1. CdS in P63mc: PBEsol calculated band gap 1.03 eV [experiment: CdS (hexagonal (greenockite)): band gap 2.42 eV (direct)]
2. ordered Cs3SI0.5Cl0.5 in P-6m2: HSE06@PBE calculated band gap 2.72 eV
3. TaSbSe5 in I4mm, pressurized to 20 GPa: r2SCAN+rVV10 calculated band gap 0.00 eV
4. Ni2CoFeB2 in Fmm2, ε = +2.4% along [010], all other strain components zero: RPBE calculated band gap 0.00 eV
5. GaN in P63/mmc, pressurized to 4.5 GPa: HSE06@PBE calculated band gap 2.30 eV [experiment: GaN (adamantine) at ambient pressure: band gap 3.4 eV (300 K)]
6. Mo2STe3 in P3m1, -1% biaxial strain in the (0001) plane: LDA calculated band gap 0.35 eV
7. ordered In0.5Ga0.5P in P3m1, ε = +2% along [0001], all other strain components zero: GW (G0W0@PBE) calculated band gap 1.17 eV [experiment: unstrained In0.5Ga0.5P (alloy, F-43m): band gap 1.9 eV (298 K, direct, disordered, lattice-matched to GaAs, spectroscopic ellipsometry)]
8. low cristobalite (SiO2): PBE calculated band gap 5.52 eV [experiment: SiO2 (phase not stated): band gap 9.0 eV (indirect)]
9. ordered Sn0.2Ge0.8Te in I4/mmm: HSE06 calculated band gap 0.32 eV
10. SnSeS in P-3m1: rev-vdW-DF2 calculated band gap 0.00 eV [experiment: SnSeS (alloy, P-3m1): band gap 1.59 eV (nanostructure, diffuse reflectance)]
11. La5YO9 in P3m1, +2.4% biaxial strain in the (0001) plane: PBE0@PBE calculated band gap 6.33 eV
12. Sn2PbBaO6 in P4/mmm: rVV10 calculated band gap 1.10 eV